Calculated properties

When orthorhombic nickel germanide (biaxially strained by -2% in the (001) plane) is calculated with MACE-MPA-0 (machine-learned potential), the volume is 13.5 Å³ per atom. In the lab, unstrained NiGe (Pnma) shows a volume of 13.40 Å³/atom (diffraction).

When Mg₃RhAg₂ [P4/mmm, No. 123] is calculated with optPBE-vdW, the volume is 17.4 Å³ per atom.

When Ba₂AgSb [R3m, No. 160] is calculated with sX-LDA, the calculated band gap is 0.65 eV.

We ran PBEsol on Ag3AlGa2O6 [C2/m] (+2% uniaxial strain along [001]) and found that its energy relative to the unstrained cell is 2.604 meV/atom and its uniaxial stress, positive in tension is 3.695 GPa.

We ran r2SCAN+D3(BJ) on Te₄As₃PI₄ [P3m1, No. 156] (+0.8% strain applied along the [1-100] axis) and found that its mean transverse strain is -0.228 %.

When Mo₂GaC MAX phase (uniaxial ε_[1-100] = +2%, ε_⊥ = 0) is calculated with PBEsol (remark: without LO-TO splitting), the top optical phonon is 620 cm⁻¹.

We ran HSE06 on CsTlCaBrI₃ [Imm2, No. 44] and found that its energy of formation is -1.60 eV per atom.

We ran LDA on GaAl₂BN₄ [I-4, No. 82] (under 6 GPa) and found that its volume is 9.1 Å³ per atom.

When Pt4SiP [R-3m] (on the lattice of Rh4SiP) is calculated with r²SCAN, the mean distance to the nearest neighbour is 2.388 Å and the mean distance from the Pt site to its first shell of neighbours is 2.554 Å.

We ran PBEsol+DMFT on Sc₄HfTiCo₆ [I4/mmm, No. 139] and found that its largest lasting moment of a d shell in the paramagnet is 0.355 μB, its largest instantaneous moment of a d shell is 1.606 μB and its mass enhancement of the quasiparticles is 1.629.

We ran LDA+U on cubic perovskite magnesium metatitanate and found that its highest zone-centre vibration of the computed cell is 959.4 cm⁻¹.

We ran PBEsol on TiIr₂Cu [P4/mmm, No. 123] and found that its density of states within about 0.2 eV of the Fermi level is 0.828 states/eV per atom, its mean Fermi velocity is 2.965 10⁵ m/s, its shear modulus (Hill average) is 119.3 GPa, its Young's modulus (Hill average) is 311.4 GPa, its elastic constant C11 is 397.3 GPa and its elastic constant C12 is 196.1 GPa.